First-principles data

vdW-DF-cx predicts that Ta (Im-3m) has a bulk modulus B of 209 GPa. When it is measured, the bulk modulus is 200 GPa (bcc). HSEsol gives orthorhombic BT4 (BaTi₄O₉) (#59) an E_form of -3.32 eV/atom. PET-MAD (a learned potential that was trained on r2SCAN), at its own relaxed structure and not DFT's predicts that claudetite (As2O3) (P21/c) has a cell volume per atom of 16.3 Å³/atom. As measured, it has a volume of 15.30 Å³/atom (diffraction). vdW-DF-cx predicts that Na2CdGe2S6 (Cc) has an E_form of -0.71 eV/atom. revTPSS predicts that monazite-type cerous phosphate has a cell volume per atom of 12.6 Å³/atom. As measured, it has a volume of 12.50 Å³/atom (diffraction). HSEsol predicts that tetragonal Cs₂Hg₆S₇ (#102) has an E_form of -0.54 eV/atom. r²SCAN predicts that hexagonal Ta₄AlC₃ (#194) has an isotropic modulus of rigidity of 160 GPa, an E_iso of 396 GPa, a Poisson's ratio (polycrystalline average) of 0.235, a stiffness matrix element C11 of 466 GPa, a stiffness matrix element C12 of 157 GPa and a stiffness matrix element C13 of 153 GPa. Experimentally, it has a shear modulus of 132 GPa (β, 413 MAX phase), a Young's modulus of 324 GPa (β, 413 MAX phase) and a Poisson's ratio of 0.23 (β). RPBE predicts that orthorhombic Sm₄GaSbS₉ (#41) has a cell volume per atom of 24.3 Å³/atom. In the lab, it shows a volume of 22.52 Å³/atom (293 K, diffraction). revPBE+D3 gives trigonal manganous bromide (MnBr₂) (#164) (remark: D3 may have made this false; in its own antiferromagnetic order) a net spin moment of 0.00 μB/atom. BEEF-vdW gives cubic ferrous chromite (FeCr₂O₄) (#227) a theoretical bandgap of 0.00 eV. Measurements on FeCr2O4 (Fddd) find a band gap of 2.5 eV (single crystal, 10 K, optical conductivity onset from reflectivity). B3LYP gives α-BIBO (#5) (remark: it relaxed far from the starting structure) a static ε_r of 7.8. As measured, it has a static permittivity of 12 (α, single crystal, 298 K, eps11 component, constant stress, impedance method). rev-vdW-DF2 gives HoIr2 (Fd-3m) an E_form of -0.84 eV/atom. BLYP gives Na2Ti2Sb2O (I4/mmm) a cell volume per atom of 21.5 Å³/atom. In the lab, Na2Ti2Sb2O (I4/mmm) shows a volume of 20.40 Å³/atom (diffraction). r2SCAN+rVV10 gives Pb2MnO4 (P-421c) a length of lattice vector a of 12.768 angstrom and a lattice parameter c of 5.103 angstrom. When Pb2MnO4 (P-421c) is measured, a = 12.773, c = 5.142 Å (diffraction). revPBE predicts that pyrochlore La2Hf2O7 (Fd-3m) (remark: without LO-TO splitting) has an ω_max(Γ) of 717 1/cm. As measured, it has a highest zone-centre phonon of 755 cm⁻¹ (pyrochlore, powder, highest Raman-active mode, F2g, Raman spectroscopy). r²SCAN gives pyrite-type nickel diselenide (#205) a cell volume per atom of 18.3 Å³/atom. When it is measured, the volume is 17.65 Å³/atom (diffraction).